Experiment gives Sc2CaO4 (Pnma) a volume of 11.80 Å³/atom (diffraction).
Q: What does MS0 give for cubic Sc2CaO4 (Fd-3m, #227)?
A: The volume is 14 Å³ per atom.

Q: What does DFT-r2SCAN give for rhombohedral ordered ZnS0.8Te0.2 (R3m, #160) (at a pressure of 1.5 GPa)?
A: The volume is 21 Å³ per atom.

Q: What does MACE-MPA-0 (machine-learned potential) give for tetragonal AlRe2 (I4/mmm, #139)?
A: The volume is 14 Å³ per atom.

Q: What does vdW-DF-cx give for RbCuS (P63/mmc)?
A: The volume is 23 Å³ per atom.

Task: estimate the MACE-MPA-0 (machine-learned potential) result for NaSr2InBr6 (R3).
Answer: volume 38 Å³ per atom

Experimentally, Pb2K2O3 (I213) has a volume of 21.31 Å³/atom (diffraction).
Task: estimate the MACE-MPA-0 (machine-learned potential) result for cubic Pb2K2O3 (I213, #199).
Answer: volume 23 Å³ per atom

Task: estimate the EAM (force field) result for tetragonal Pt2FeMg (P4/mmm, #123) (+1% (001) biaxial strain) (remark: doubtful: it relaxed to a cell whose proportions differ from the given one's by over 8%).
Answer: volume 15 Å³ per atom

Q: What does vdW-DF3-opt2 give for tetragonal RuTi5 (P4/mmm, #123)?
A: The volume is 16 Å³ per atom.

Task: estimate the r2SCAN-L result for Ba3Lu2O6 (I4/mmm).
Answer: volume 18 Å³ per atom

Task: estimate the DFT-PBEsol result for rhombohedral Sn2PtBa (R-3m, #166).
Answer: volume 27 Å³ per atom

Q: What does r2SCAN+rVV10+SOC give for rhombohedral ordered Ga0.5Al0.5P (R3m, #160)?
A: The volume is 20 Å³ per atom.

Q: What does DFT-r2SCAN give for tetragonal ordered BaSe0.5Te0.5 (P4/mmm, #123)?
A: The volume is 41 Å³ per atom.